DFT results

Crystal & Symmetry & System & Functional & Calculated minimum direct band gap [eV] & measured \\
\hline
monoclinic Cd$_{2}$Zn$_{3}$MgO$_{6}$ & Cm, no. 8 & (100) biaxial strain, ε = -1% & DFT-PBE & 0.566 & - \\
CuAu-ordered GaInP$_{2}$ & P$\bar{4}$m2, no. 115 & (001) biaxial strain, ε = +3% & GW (G₀W₀@PBEsol) & 1.094 & unstrained GaInP2 (alloy, F-43m): band gap = 1.9 eV (295 K) \\
rhombohedral ZnPbSeTe & R3m, no. 160 & - & rev-vdW-DF2 & 1.152 & - \\
monoclinic GeSi$_{7}$ & Cm, no. 8 & P1 starting geometry & DFT-PBE & 0.861 & - \\
wurtzite ZnS & P63mc & - & GW (G₀W₀@PBE) & 3.409 & band gap = 3.91 eV (2H, 2 K, gap at Gamma) \\
In2Ga3AlN6 & Cm & +3% biaxial strain in the (001) plane, other dimensions held & HSE06@PBE & 1.850 & - \\
tetragonal TiLaRbO$_{4}$ & I4mm, no. 107 & - & DFT-HSE06 & 4.131 & - \\
rock-salt NaBr & Fm-3m & - & DFT-r2SCAN & 5.026 & band gap = 7.5 eV (rock-salt, approximate) \\